First-principles data

formula; space group; system; theory; computed smallest direct gap [eV]; lab value
B-Ta2O5; C2/c; +1.5% biaxial strain in the (001) plane; r2SCAN0; 5.795; unstrained Ta2O5 (Amm2): band gap 4.0 eV (powder, diffuse reflectance)